First-principles data

Calculations on Fe2WMoO8 (P2) (-1.6% biaxial strain in the (010) plane) with GGA-PBE yield a volume of 11.0 Å³ per atom.

Calculations on rock-salt NaCl (Fm-3m) (at 3 GPa) with GGA-PBE yield a volume of 21.0 Å³ per atom. When NaCl (Fm-3m) at ambient pressure is measured, the volume is 22.42 Å³/atom (295 K, diffraction).